First-principles data

Compound	Space group	Functional	Average volume per atom [A^3/atom]	measured
In3PdMg	P2_1/c	r2SCAN	21	-
PuScS3	Pnma	r2SCAN	22	-
PaIrAl5	P4/mmm	r2SCAN	18	-
ScLa2Rb3Te6	C2/m	r²SCAN+rVV10	38	-
Pd6GeSb2	P-62m	r2SCAN	17	-
Eu2SrK3O6	C2/m	r2SCAN	17	-
VGaIn2O6	R3	r²SCAN+U	11	-
Y3GaTe6	Cmc21	r²SCAN+rVV10	32	-
Tl2SeBr2Cl4	I4/m	r²SCAN+rVV10	27	-
Ga4AuIr3La2	P-4m2	r2SCAN	19	-
InBa2Se4	P-1	r²SCAN+rVV10	32	-
WSr2BaO6	P2_1/c	r2SCAN	16	-
Pd2TiHf	P4/mmm	r2SCAN	17	-
La6Ni3Cu	P21/m	r2SCAN	28	-
CaRh2GaP	I4mm	r2SCAN	17	-
U3PdK2O12	R-3m	r2SCAN	18	-
Pd4Co3CaO12	Im-3	r²SCAN+U	11	-
Co5Y2B2	Cmcm	r2SCAN	12	-
TiZr3Mg2C2	P3m1	r2SCAN	18	-
Ca3Sb2Te2S4	R-3m	r²SCAN+rVV10	26	-
ScCd3Rb2F12	R-3m	r2SCAN	19	-
MgNdTlCl6	P-31c	r²SCAN+rVV10	30	-
ScHf2	C2/c	r2SCAN	23	-
Sn2Ni9Mo	P4/mmm	r2SCAN	12	-
SnRu5Hf4	P4/mmm	r2SCAN	17	-
Cr3V9B8	P2/m	r2SCAN	10	-
NbTiN	Pmmn	r2SCAN	13	-
Ho2PmTl3Se6	C2/m	r²SCAN+rVV10	29	-
TmZn2	Imma	r2SCAN	19	volume 19.50 Å³/atom (diffraction)
PdY2La	Cmcm	r2SCAN	30	-
CrMn2Li2O6	P2_1	r²SCAN+U	10	-
AuIr2Mg4	I4/mmm	r2SCAN	17	-